DFT results

Within r²SCAN, chalcopyrite copper indium disulfide is found to have a Hill-averaged shear modulus G_H of 27.22 GPa, a VRH Young's modulus of 72.70 GPa, a single-crystal elastic constant C11 of 93.55 GPa, a single-crystal elastic constant C12 of 61.84 GPa and a single-crystal elastic constant C13 of 63.53 GPa.
Within GGA-PBEsol, copper indium ditelluride (space group Pmn2₁) is found to have a Hill-averaged shear modulus G_H of 18.02 GPa, a VRH Young's modulus of 48.16 GPa, a relative total energy (I-42d phase taken as zero) of 44.96 meV/atom, a Poisson's ratio ν_H in the Hill approximation of 0.336, a polycrystalline P-wave velocity of 3.471 km s⁻¹ and a polycrystalline shear wave velocity of 1.724 km s⁻¹. In the lab, CuInTe2 (I-42d) shows a longitudinal speed of sound of 3.516 km/s (polycrystal, 295 K, ultrasonic pulse-echo) and a transverse speed of sound of 1.853 km/s (polycrystal, 295 K, ultrasonic pulse-echo). In the lab, CuInTe2 (chalcopyrite, I-42d) shows a Young's modulus of 64 GPa (ultrasound). In the lab, CuInTe2 (I-42d) shows a Poisson's ratio of 0.313.
SrZn3Si (space group I4mm) was studied in GGA-PBEsol, where its Hill-averaged shear modulus G_H equals 43.16 GPa, its VRH Young's modulus equals 107.0 GPa, its single-crystal elastic constant C11 equals 131.8 GPa, its single-crystal elastic constant C12 equals 20.06 GPa, its single-crystal elastic constant C13 equals 50.57 GPa and its single-crystal elastic constant C33 equals 110.5 GPa.
Within PET-MAD-S 1.6 (machine-learned potential), Cl₂Mg₃Te₂ (space group I2₁3) is found to have a Hill-averaged shear modulus G_H of 11.13 GPa, a VRH Young's modulus of 30.21 GPa, a single-crystal elastic constant C11 of 52.32 GPa, a single-crystal elastic constant C12 of 26.88 GPa, a single-crystal elastic constant C44 of 10.18 GPa and a Poisson's ratio ν_H in the Hill approximation of 0.358.
Within GGA-PBEsol, full-Heusler Fe₂GaNb (space group Fm-3m) is found to have a Hill-averaged shear modulus G_H of 122.8 GPa, a VRH Young's modulus of 314.1 GPa, a single-crystal elastic constant C11 of 383.9 GPa, a single-crystal elastic constant C12 of 163.1 GPa, a single-crystal elastic constant C44 of 131.8 GPa and a Poisson's ratio ν_H in the Hill approximation of 0.279.
MgPbS₃Se₃Sn₄ (space group P2/m) was studied in r²SCAN, where its Hill-averaged shear modulus G_H equals 28.42 GPa, its VRH Young's modulus equals 70.97 GPa, its maximum zone-centre phonon frequency ω_max of the modelled cell equals 231.8 cm⁻¹, its Poisson's ratio ν_H in the Hill approximation equals 0.249, its polycrystalline P-wave velocity equals 3.889 km s⁻¹ and its polycrystalline shear wave velocity equals 2.249 km s⁻¹.
Li4SrAs2 (space group R-3m) was studied in PET-OMat-S (machine-learned potential), where its Hill-averaged shear modulus G_H equals 33.05 GPa, its VRH Young's modulus equals 76.45 GPa, its single-crystal elastic constant C11 equals 93.90 GPa, its single-crystal elastic constant C12 equals 19.36 GPa, its single-crystal elastic constant C13 equals 6.50 GPa and its single-crystal elastic constant C33 equals 83.40 GPa.
Mo3Rh2Pt (space group P3m1) was studied in SevenNet-l3i5 (machine-learned potential), where its Hill-averaged shear modulus G_H equals 56.14 GPa, its VRH Young's modulus equals 156.3 GPa, its single-crystal elastic constant C11 equals 335.9 GPa, its single-crystal elastic constant C12 equals 193.7 GPa, its single-crystal elastic constant C13 equals 173.4 GPa and its single-crystal elastic constant C33 equals 419.4 GPa.
Within SevenNet-l3i5 (machine-learned potential), Bi₃Mg₂SbSi₂ (space group C2) is found to have a Hill-averaged shear modulus G_H of 10.27 GPa, a VRH Young's modulus of 28.33 GPa, a Poisson's ratio ν_H in the Hill approximation of 0.379, a polycrystalline P-wave velocity of 3.172 km s⁻¹, a polycrystalline shear wave velocity of 1.399 km s⁻¹ and a Debye temperature from elastic constants of 145.5 K.
Within PET-MAD-S 1.6 (machine-learned potential), ordered Mg₀.₅Zn₀.₅Al₂O₄ (space group R3m) is found to have a Hill-averaged shear modulus G_H of 114.3 GPa, a VRH Young's modulus of 286.8 GPa, a single-crystal elastic constant C11 of 372.9 GPa, a single-crystal elastic constant C12 of 117.4 GPa, a single-crystal elastic constant C13 of 96.07 GPa and a single-crystal elastic constant C33 of 388.6 GPa.
Within MACE-MPA-0 (machine-learned potential), NbSnTi₂ (space group Ama2) is found to have a Hill-averaged shear modulus G_H of 47.89 GPa, a VRH Young's modulus of 126.9 GPa, a Poisson's ratio ν_H in the Hill approximation of 0.325, a polycrystalline P-wave velocity of 5.128 km s⁻¹, a polycrystalline shear wave velocity of 2.612 km s⁻¹ and a Debye temperature from elastic constants of 331.4 K.
ScPd5As (space group P4/mmm) was studied in SevenNet-l3i5 (machine-learned potential), where its Hill-averaged shear modulus G_H equals 47.94 GPa, its VRH Young's modulus equals 129.2 GPa, its single-crystal elastic constant C11 equals 188.6 GPa, its single-crystal elastic constant C12 equals 108.8 GPa, its single-crystal elastic constant C13 equals 122.4 GPa and its single-crystal elastic constant C33 equals 194.0 GPa.
Within SevenNet-l3i5 (machine-learned potential), Hg2Cd2Se3Te (space group Pm) is found to have a Hill-averaged shear modulus G_H of 11.20 GPa, a VRH Young's modulus of 30.70 GPa, a Poisson's ratio ν_H in the Hill approximation of 0.370, a polycrystalline P-wave velocity of 2.906 km s⁻¹, a polycrystalline shear wave velocity of 1.319 km s⁻¹ and a Debye temperature from elastic constants of 139.5 K.
cesium hexafluoroiodate(V) (space group R-3m) was studied in GGA-PBEsol, where its Hill-averaged shear modulus G_H equals 2.87 GPa, its VRH Young's modulus equals 7.72 GPa, its single-crystal elastic constant C11 equals 14.37 GPa, its single-crystal elastic constant C12 equals 6.42 GPa and its single-crystal elastic constant C13 equals 4.92 GPa.
Within SevenNet-0 (machine-learned potential), AuLa₂Si₂Zn (space group P-6m2) is found to have a Hill-averaged shear modulus G_H of 21.56 GPa, a VRH Young's modulus of 59.05 GPa, a single-crystal elastic constant C11 of 117.0 GPa, a single-crystal elastic constant C12 of 74.17 GPa, a single-crystal elastic constant C13 of 56.76 GPa and a single-crystal elastic constant C33 of 85.62 GPa.
As₄Ga₆PSb (space group Pmm2) was studied in PET-OMAD-S (machine-learned potential), where its Hill-averaged shear modulus G_H equals 36.01 GPa, its VRH Young's modulus equals 90.67 GPa, its Poisson's ratio ν_H in the Hill approximation equals 0.259, its theoretical Vickers hardness (H_v, empirical model) equals 5.437 GPa, its polycrystalline P-wave velocity equals 4.612 km s⁻¹ and its polycrystalline shear wave velocity equals 2.630 km s⁻¹.
Ca3Ag2Si (space group P4/mmm) was studied in MACE-MPA-0 (machine-learned potential), where its Hill-averaged shear modulus G_H equals 18.78 GPa, its VRH Young's modulus equals 48.19 GPa, its single-crystal elastic constant C11 equals 51.13 GPa, its single-crystal elastic constant C12 equals 29.21 GPa, its single-crystal elastic constant C13 equals 29.65 GPa and its single-crystal elastic constant C33 equals 54.35 GPa.
Within PET-OMat-S (machine-learned potential), Hf₂VW (space group Fm-3m) is found to have a Hill-averaged shear modulus G_H of 41.81 GPa, a VRH Young's modulus of 113.6 GPa, a single-crystal elastic constant C11 of 185.4 GPa, a single-crystal elastic constant C12 of 107.5 GPa, a single-crystal elastic constant C44 of 43.81 GPa and a Poisson's ratio ν_H in the Hill approximation of 0.358.
Within MACE-MPA-0+D3(BJ) (machine-learned potential), Bi₂Se₆Sr₃ (space group R-3m) is found to have a Hill-averaged shear modulus G_H of 23.69 GPa, a VRH Young's modulus of 60.09 GPa, a single-crystal elastic constant C11 of 79.65 GPa, a single-crystal elastic constant C12 of 24.51 GPa, a single-crystal elastic constant C13 of 30.07 GPa and a single-crystal elastic constant C33 of 61.79 GPa.
Within MACE-MPA-0 (machine-learned potential), CuInMgTe₃ (space group Cm) is found to have a Hill-averaged shear modulus G_H of 15.77 GPa, a VRH Young's modulus of 42.05 GPa, a Poisson's ratio ν_H in the Hill approximation of 0.333, a polycrystalline P-wave velocity of 3.550 km s⁻¹, a polycrystalline shear wave velocity of 1.776 km s⁻¹ and a Debye temperature from elastic constants of 186.1 K.
CoPd5 (space group Cmmm) was studied in PET-OMat-S (machine-learned potential), where its Hill-averaged shear modulus G_H equals 57.27 GPa, its VRH Young's modulus equals 153.0 GPa, its Poisson's ratio ν_H in the Hill approximation equals 0.336, its polycrystalline P-wave velocity equals 4.565 km s⁻¹, its polycrystalline shear wave velocity equals 2.269 km s⁻¹ and its Debye temperature from elastic constants equals 309.4 K.
Ca₆FNPb₂ (space group Fm-3m) was studied in LDA, where its Hill-averaged shear modulus G_H equals 44.47 GPa, its VRH Young's modulus equals 104.8 GPa, its single-crystal elastic constant C11 equals 107.8 GPa, its single-crystal elastic constant C12 equals 27.58 GPa, its single-crystal elastic constant C44 equals 47.61 GPa and its Poisson's ratio ν_H in the Hill approximation equals 0.178.
Within PET-OMat-S (machine-learned potential), MoNbSiTi (space group P4mm) is found to have a Hill-averaged shear modulus G_H of 65.06 GPa, a VRH Young's modulus of 173.2 GPa, a single-crystal elastic constant C11 of 248.1 GPa, a single-crystal elastic constant C12 of 130.8 GPa, a single-crystal elastic constant C13 of 122.3 GPa and a single-crystal elastic constant C33 of 294.6 GPa.
Within HISS, PdRuTi₄ (space group P4/mmm) is found to have a Hill-averaged shear modulus G_H of 95.32 GPa, a VRH Young's modulus of 242.5 GPa, a single-crystal elastic constant C11 of 341.3 GPa, a single-crystal elastic constant C12 of 97.96 GPa, a single-crystal elastic constant C13 of 118.2 GPa and a single-crystal elastic constant C33 of 253.0 GPa.
ZrRhPdCu (space group Pmmm) was studied in PET-OMat-S (machine-learned potential), where its Hill-averaged shear modulus G_H equals 76.40 GPa, its VRH Young's modulus equals 199.3 GPa, its Poisson's ratio ν_H in the Hill approximation equals 0.304, its polycrystalline P-wave velocity equals 5.253 km s⁻¹, its polycrystalline shear wave velocity equals 2.787 km s⁻¹ and its Debye temperature from elastic constants equals 373.0 K.
Within PET-OMat-S (machine-learned potential), BaInSnZn (space group R3m) is found to have a Hill-averaged shear modulus G_H of 15.94 GPa, a VRH Young's modulus of 40.88 GPa, a single-crystal elastic constant C11 of 56.41 GPa, a single-crystal elastic constant C12 of 22.39 GPa, a single-crystal elastic constant C13 of 20.10 GPa and a single-crystal elastic constant C33 of 45.92 GPa.
Within PET-OMat-S (machine-learned potential), MnNaSe₂ (space group I-4m2) is found to have a Hill-averaged shear modulus G_H of 5.62 GPa, a VRH Young's modulus of 15.95 GPa, a single-crystal elastic constant C11 of 51.43 GPa, a single-crystal elastic constant C12 of 19.09 GPa, a single-crystal elastic constant C13 of 27.27 GPa and a single-crystal elastic constant C33 of 43.33 GPa.
Al₃CuNbW (space group R3m) was studied in PET-OMAD-S (machine-learned potential), where its Hill-averaged shear modulus G_H equals 100.2 GPa, its VRH Young's modulus equals 249.8 GPa, its single-crystal elastic constant C11 equals 290.4 GPa, its single-crystal elastic constant C12 equals 91.14 GPa, its single-crystal elastic constant C13 equals 94.05 GPa and its single-crystal elastic constant C33 equals 345.5 GPa.
ordered CdS₀.₂₅Te₀.₇₅ (space group I-42m) was studied in Stillinger-Weber (force field), where its Hill-averaged shear modulus G_H equals 23.46 GPa, its VRH Young's modulus equals 60.25 GPa, its single-crystal elastic constant C11 equals 71.62 GPa, its single-crystal elastic constant C12 equals 34.03 GPa, its single-crystal elastic constant C13 equals 34.17 GPa and its single-crystal elastic constant C33 equals 70.92 GPa.
ordered In₀.₅Al₀.₅As₀.₂₅Sb₀.₇₅ (space group Pmm2) was studied in PET-OMAD-S (machine-learned potential), where its Hill-averaged shear modulus G_H equals 23.74 GPa, its VRH Young's modulus equals 61.24 GPa, its Poisson's ratio ν_H in the Hill approximation equals 0.290, its theoretical Vickers hardness (H_v, empirical model) equals 3.585 GPa, its polycrystalline P-wave velocity equals 4.004 km s⁻¹ and its polycrystalline shear wave velocity equals 2.179 km s⁻¹.
Ra2ZnF6 (space group P-3m1) was studied in GGA-PBEsol, where its Hill-averaged shear modulus G_H equals 31.82 GPa, its VRH Young's modulus equals 83.44 GPa, its single-crystal elastic constant C11 equals 116.0 GPa, its single-crystal elastic constant C12 equals 51.90 GPa and its single-crystal elastic constant C13 equals 54.21 GPa.
Ta₂TiW₃ (space group P-3m1) was studied in EAM (force field), where its Hill-averaged shear modulus G_H equals 94.72 GPa, its VRH Young's modulus equals 247.2 GPa, its single-crystal elastic constant C11 equals 356.9 GPa, its single-crystal elastic constant C12 equals 151.9 GPa, its single-crystal elastic constant C13 equals 131.8 GPa and its single-crystal elastic constant C33 equals 354.2 GPa.